Compound, Symmetry, Case, Theory, Remark, Result, measured
CdY2Se4, "Fd-3m, cubic", pressurized to 0.5 GPa, LDA, -, cell volume per atom 26.8 A^3/atom, -
Ge3N2O3, "Cmc2_1, orthorhombic", -, MACE-MPA-0 (machine-learned potential), -, "shear modulus (VRH average) 68.05 GPa; aggregate Young's modulus Y (VRH) 176.6 GPa; Voigt-Reuss-Hill Poisson ratio ν_VRH 0.297; speed of sound (longitudinal, polycrystalline) 6.610 km s⁻¹; transverse wave speed c_T in a polycrystalline solid 3.550 km s⁻¹; Debye temperature Θ_D from the average sound velocity 525.9 K", -
PbSiCSn, "P3m1, trigonal", -, LDA, -, cell volume per atom 19.8 A^3/atom, -
strontium zinc tungstate (Sr2ZnWO6), "P2_1/c, monoclinic", uniaxially strained by +0.75% along [010], optB88-vdW, doubtful, hole eff. mass (directional harmonic avg.) 0.909 m_e, -
PbSi2N4, Imma, -, PBE0, -, computed smallest valence-to-conduction band gap at the same k-point 1.982 eV, -
24R-silicon carbide, -, ε_biax = +0.5% in the (0001) plane, GFN1-xTB (tight binding), -, hole eff. mass (directional harmonic avg.) 0.917 m_e, "SiC (6H, P63mc): hole mass = 1 m_e (p-type, Hall measurements)"
CoNi2RhAl4, Fmm2, -, PET-OMat-S (machine-learned potential), -, cell volume per atom 12.4 A^3/atom, -
Mo3W, "Cmmm, orthorhombic", -, SevenNet-l3i5 (machine-learned potential), -, E_form -0.02 eV/atom, -
GaInNSb, "R3m, rhombohedral", ε_biax = +2.4% in the (10-10) plane, SCAN, -, density of states within about 0.2 eV of the Fermi energy 0.242 states/eV per atom, -
bct tin, "I4/mmm, tetragonal", -, r2SCAN, -, cell volume per atom 27.2 A^3/atom, volume = 29.51 Å³/atom (diffraction)
Ni7FeMn6, "P4/mmm, tetragonal", -, PET-OMat-S (machine-learned potential), -, cell volume per atom 12.2 A^3/atom, -
TaZrSi4, "P2, monoclinic", -, MACE-MPA-0 (machine-learned potential), -, lowest ω_opt(Γ) (< 0 if imaginary) 110.3 cm^-1, -
CdMg7, P-6m2, -, PET-OMat-S (machine-learned potential), -, shear modulus (VRH average) 19.80 GPa; aggregate Young's modulus Y (VRH) 49.90 GPa; elastic tensor component C11 62.89 GPa; elastic tensor component C12 22.33 GPa; elastic tensor component C13 20.68 GPa; elastic tensor component C33 59.41 GPa, -
tantalum pentoxide (Ta2O5), "Cmmm, orthorhombic", -, PBE, doubtful: it includes the strain energy of another functional's geometry, relative energy vs. the Pmm2 polymorph -44.50 meV atom⁻¹, -
BeZn3S4, P3m1, -, r2SCAN, -, hole eff. mass (directional harmonic avg.) 0.534 m_e, -
SnHfSe2Te2, -, two-dimensional crystal, RPBE, doubtful, WF 5.29 eV, -
Al4InN5, R-3m, -, MACE-MPA-0 (machine-learned potential), -, "elastic tensor component C44 139.4 GPa; Voigt-Reuss-Hill Poisson ratio ν_VRH 0.225; speed of sound (longitudinal, polycrystalline) 9.055 km s⁻¹; transverse wave speed c_T in a polycrystalline solid 5.397 km s⁻¹; Debye temperature Θ_D from the average sound velocity 845.4 K", -
MoTaC2, "P4/mmm, tetragonal", uniaxially strained by +1% along [110], PBE, -, cell volume per atom 10.9 A^3/atom, -
Ni3IrGeSi3, "Pm, monoclinic", -, PBEsol, -, cell volume per atom 12.9 A^3/atom, -
CeHf3Si4, Pm, +0.5% uniaxial strain along [100], PBEsol, -, cell volume per atom 18.1 A^3/atom, -
AgKBr2, "P-3m1, trigonal", -, PBE, -, lowest ω_opt(Γ) (< 0 if imaginary) 46.47 cm^-1, -
vanadium diselenide (VSe2), -, two-dimensional crystal, PBEsol, doubtful, magnetic moment 0.18 μB/atom, -
YScGaN3, P3m1, on the lattice of YScInN3, HSE06, -, computed smallest valence-to-conduction band gap at the same k-point 2.768 eV, -
HfCl4, P2/c, -1% uniaxial strain along [001], PBE+D3(BJ), -, unit cell dimension a 6.273 Å; lattice parameter b 7.376 Å; unit cell dimension c 6.114 Å; crystal density 3.960 g/cm³; average nearest-neighbor distance 2.382 Å; shortest center-to-vertex distance in the Cl coordination polyhedron 2.317 Å, "HfCl4 (P2/c): a = 6.327, b = 7.377, c = 6.2 Å (diffraction, on the paper's own axes); unstrained HfCl4 (P2/c): density = 3.9 g/cm³"
FeNaBr4, "P4/mmm, tetragonal", -, r2SCAN, -, maximum site-projected spin moment 3.774 μ_B, -
Mn2PCl, P3m1, spins ferromagnetic, TPSS, -, density of states within about 0.2 eV of the Fermi energy 0.497 states/eV per atom; mean Fermi speed 2.641 10⁵ m/s; spin polarization near E_F -46.72 %; maximum site-projected spin moment 3.607 μ_B, -
AlAuAsI, "R3m, rhombohedral", ε_biax = +1.6% in the (0001) plane, PET-MAD-S 1.6 (machine-learned potential), -, energy relative to the unstrained structure 4.214 meV atom⁻¹; average in-plane stress (σ_xx + σ_yy)/2 (tensile > 0) 1.492 GPa, -
ZnMnSeS, P3m1, -, MACE-MPA-0 (machine-learned potential), -, cell volume per atom 23.1 A^3/atom, -
Al8Cu3Co3Rh2, "Pmm2, orthorhombic", -, PET-OMat-S (machine-learned potential), -, cell volume per atom 12.7 A^3/atom, -
ScCu2AlO4, P-3m1, -, LDA, -, crystal density 5.015 g/cm³; average nearest-neighbor distance 1.855 Å; unit cell dimension a 2.990 Å; unit cell dimension c 11.25 Å; avg. NN distance at the Al site (6 neighbors) 1.952 Å, -
hafnium oxide (HfO2), "P4_2/nmc, tetragonal", -, LDA, -, ε(0) 45.4, HfO2 (phase not stated): static permittivity = 25 (298 K)
titanium monosilicide (TiSi), "Cmmm, orthorhombic", -, PBE, -, density of states within about 0.2 eV of the Fermi energy 0.602 states/eV per atom, -